First-principles data

Task: estimate the r²SCAN+rVV10 result for nickeline (NiAs) (P63/mmc).
Answer: atomic volume 14 Å³/atom
As measured, it has a volume of 14.07 Å³/atom (diffraction).

Task: estimate the PET-MAD-S 1.6 (machine-learned potential) result for AlB2-type lutetium diboride.
Answer: atomic volume 11 Å³/atom
In experiments on it, the volume is 11.26 Å³/atom (diffraction).

Q: What does PET-MAD-S 1.6 (machine-learned potential) give for Zr3CN2 (P-3m1, #164)?
A: The atomic volume is 12 Å³/atom.

Q: What does DFT (LDA) give for B2 YRh?
A: The atomic volume is 19 Å³/atom.
When it is measured, the volume is 19.77 Å³/atom (diffraction).

Task: estimate the DFT (r2SCAN) result for rock-salt barium telluride (-1% isotropic strain within the (001) plane).
Answer: atomic volume 43 Å³/atom
As measured, unstrained BaTe (Fm-3m) has a volume of 42.62 Å³/atom (diffraction).

Task: estimate the MEAM (force field) result for rock-salt niobium carbide (Fm-3m, #225) (-1.6% isotropic strain within the (001) plane).
Answer: atomic volume 12 Å³/atom
As measured, unstrained NbC (Fm-3m) has a volume of 11.16 Å³/atom (diffraction).

Q: What does DFT (PBEsol) give for intermetallic SrPd (Cmcm, #63)?
A: The atomic volume is 26 Å³/atom.

Task: estimate the DFT (PBE) result for CsCl-type cesium bromide.
Answer: atomic volume 42 Å³/atom

Q: What does DFT (r2SCAN) give for α-tin (Fd-3m, #227) (at a pressure of 1 GPa)?
A: The atomic volume is 35 Å³/atom.
Measurements on Sn (Fd-3m) at ambient pressure find a volume of 34.19 Å³/atom (diffraction).

Q: What does DFT (PBE) give for KTaO3 (Pm-3m) (+2.4% biaxial strain in the (001) plane)?
A: The atomic volume is 14 Å³/atom.
As measured, unstrained KTaO3 (Pm-3m) has a volume of 12.69 Å³/atom (298 K, diffraction).

Task: estimate the r²SCAN+rVV10 result for Mg2Si (Fm-3m) (+3% uniaxial strain along [001]).
Answer: atomic volume 21 Å³/atom
As measured, unstrained Mg2Si (Fm-3m) has a volume of 21.22 Å³/atom (diffraction).

Task: estimate the PET-MAD-S 1.6 (machine-learned potential) result for intermetallic LaAg (Pm-3m, #221).
Answer: atomic volume 27 Å³/atom
Experiment gives it a volume of 26.58 Å³/atom (diffraction).

Task: estimate the DFT (PBEsol) result for cuprous oxide (Pn-3m, #224) (+0.5% isotropic strain within the (001) plane).
Answer: atomic volume 13 Å³/atom
Experiment gives unstrained Cu2O (Pn-3m) a volume of 12.97 Å³/atom (diffraction).

Task: estimate the EAM (force field) result for intermetallic CoAgAl2 (Fm-3m, #225).
Answer: atomic volume 16 Å³/atom

Task: estimate the DFT (PBEsol) result for titanium tantalum carbide (TiTa2C3) (I4/mmm, #139).
Answer: atomic volume 11 Å³/atom

Task: estimate the DFT (PBEsol) result for SiSn (P63mc).
Answer: atomic volume 27 Å³/atom

Q: What does DFT (PBE) give for gallium aluminum phosphide (GaAlP2) (P-4m2, #115)?
A: The atomic volume is 21 Å³/atom.

Task: estimate the EAM (force field) result for TiAl3 (Fmmm) (remark: doubtful: it relaxed to a cell whose proportions differ from the given one's by over 8%).
Answer: atomic volume 17 Å³/atom

Task: estimate the DFT (LDA) result for NbW2 (I4/mmm).
Answer: atomic volume 16 Å³/atom

Task: estimate the DFT (PBEsol) result for IrRhPt2 (P3m1).
Answer: atomic volume 14 Å³/atom

Q: What does DFT (PBEsol) give for rock-salt potassium fluoride?
A: The atomic volume is 19 Å³/atom.
In the lab, it shows a volume of 19.11 Å³/atom (diffraction).

Q: What does SCAN give for hcp yttrium (P63/mmc, #194)?
A: The atomic volume is 33 Å³/atom.
Experimentally, Y (P63/mmc) has a volume of 33.01 Å³/atom (diffraction).

Task: estimate the DFT (LDA) result for carbon (R-3m, #166).
Answer: atomic volume 9 Å³/atom
When C (Fd-3m) is measured, the volume is 5.67 Å³/atom (293 K, diffraction).

Task: estimate the PET-OMAD-S (machine-learned potential) result for wurtzite AlN (P63mc) (at 3 GPa).
Answer: atomic volume 10 Å³/atom
Experimentally, AlN (P63mc) at ambient pressure has a volume of 10.43 Å³/atom (diffraction).

Task: estimate the DFT (PBEsol) result for NbSiAs (P4/nmm, #129) (-2.4% isotropic strain within the (001) plane).
Answer: atomic volume 15 Å³/atom
Experimentally, unstrained NbSiAs (P4/nmm) has a volume of 16.04 Å³/atom (diffraction).

Q: What does DFT (PBEsol) give for zirconium tantalum carbide (ZrTa2C3) (P-3m1, #164)?
A: The atomic volume is 11 Å³/atom.

Task: estimate the DFT (r2SCAN) result for lanthanum palladium germanide (LaPd2Ge2) (I4/mmm, #139).
Answer: atomic volume 19 Å³/atom

Q: What does MACE-MPA-0 (machine-learned potential) give for titanium zirconium nitride (TiZr3N4) (I4/mmm, #139)?
A: The atomic volume is 12 Å³/atom.

Task: estimate the optB88-vdW result for rock-salt lanthanum arsenide (Fm-3m, #225).
Answer: atomic volume 30 Å³/atom
Measurements on it find a volume of 28.72 Å³/atom (diffraction).

Q: What does PET-OMat-S (machine-learned potential) give for yellow thallium iodide?
A: The atomic volume is 42 Å³/atom.
In the lab, it shows a volume of 38.86 Å³/atom (diffraction).

Task: estimate the DFT (PBEsol) result for Li2Zn2AsP (P-4m2, #115) (m/n superlattice, m = 1, n = 1).
Answer: atomic volume 16 Å³/atom

Task: estimate the DFT (LDA) result for rock-salt ScAs (Fm-3m).
Answer: atomic volume 19 Å³/atom
In experiments on ScAs (Fm-3m), the volume is 20.39 Å³/atom (diffraction).